Formula  Space group  Case  Functional  Remark  Result  measured
beta-YDS  C2/m  -  r²SCAN+D3(BJ)  without LO-TO splitting  ω_max(Γ) 1087 cm^-1  -
NiCoTaHf  Amm2  -  SevenNet-0 (machine-learned potential)  -  G_VRH 31.40 GPa; isotropic Young's modulus in the Voigt–Reuss–Hill (VRH) scheme 89.36 GPa; Poisson's ratio (Hill) 0.423; isotropic aggregate VP 4.247 km s⁻¹; vt (polycrystal) 1.552 km s⁻¹; Debye temperature from elastic constants 211.8 K  -
PdSi₂P₃  Imm2  -  optPBE-vdW  -  density of states within about 0.2 eV of the Fermi energy 0.134 states/eV per atom  -
Sn₃CdPb₂Se₆  C2/m  -  PBEsol  -  E_f -0.5 eV atom⁻¹  -
SrAl2B2O7  R32  on the lattice of CaAl2B2O7  HSE12s  -  calculated minimum vertical band gap 6.897 eV  -
Cd6SSe4Te  P3m1  -  r²SCAN  -  lowest zone-center optical phonon frequency (negative if imaginary) 20.15 cm^-1; average κL at room temperature 4.175 W/(m K); κL (⊥ c, 300 K) 4.447 W/(m K); directionally averaged lattice thermal conductivity at room temperature without isotope scattering 4.236 W/(m K)  -
MgYCo4  F-43m  -  HSEsol  -  volume per atom 15 Å^3/atom  -
AgBS₂  C2/c  -  RPA@r²SCAN  -  E_f -0.4 eV atom⁻¹  -
HfTlCsF₆  P312  -  PET-MAD-S 1.6 (machine-learned potential)  -  lowest zone-center optical phonon frequency (negative if imaginary) -41.87 cm^-1  -
La3AlO  P4/mmm  -  HSE06  -  E_f -1.3 eV atom⁻¹  -
Ni₈V₃Nb  Immm  ε_biax = +1% in the (001) plane, all other strains zero  PBEsol  -  lowest zone-center optical phonon frequency (negative if imaginary) -74.20 cm^-1  -
Be₄CdS₄Se  R3m  -  PBEsol  -  volume per atom 16 Å^3/atom  -
AlCuTi  Immm  -  PBEsol  -  E_f -0.3 eV atom⁻¹  -
In₃NaP₂Te₂  P4̄m2  biaxially strained by -3% in the (001) plane  r²SCAN  without LO-TO splitting  ω_max(Γ) 327 cm^-1  -
GaScAg₂Se₂Te₂  C2  -  B3PW91  -  calculated minimum vertical band gap 2.545 eV  -
K₂GeCl₆  I4/m  shear strain of +1.5% between the [100] and [001] directions  PBEsol  -  total (electronic + ionic) dielectric constant 8  -
CuNiZrSi₂  I4̄m2  ε_[100] = +2.4%, uniaxial  SevenNet-l3i5 (machine-learned potential)  -  volume per atom 14 Å^3/atom  -
KMgCuS2  P2/c  at 1.5 GPa  mBJ  -  calculated minimum vertical band gap 2.830 eV  -
ZnAuMg₂Ba  I4mm  -  PET-MAD-S 1.6 (machine-learned potential)  without LO-TO splitting  ω_max(Γ) 227 cm^-1  -
ordered NaMg₀.₅Zn₀.₅Sb  P4̄m2  -  r²SCAN  -  maximum phonon frequency at Γ (simulation cell) 254.3 cm^-1  -
Fe₂MnSi  Fm3̄m  ε_[001] = +1.5%, uniaxial  MS0  -  volume per atom 10 Å^3/atom  unstrained Fe2MnSi (Fm-3m): volume = 10.92 Å³/atom (diffraction)
Au2AgNiIn2  C2  +3% biaxial strain in the (010) plane  LDA  -  density of states within about 0.2 eV of the Fermi energy 0.434 states/eV per atom  -
ordered Al₀.₆Ga₀.₄Sb₀.₄As₀.₆  Cm  -  PBEsol+D3(BJ)  -  calculated minimum vertical band gap 0.887 eV  -
ReO3-type calcium hexafluorozirconate  -  ε_biax = +2.4% in the (001) plane, all other strains zero  r²SCAN  -  calculated minimum vertical band gap 7.509 eV  -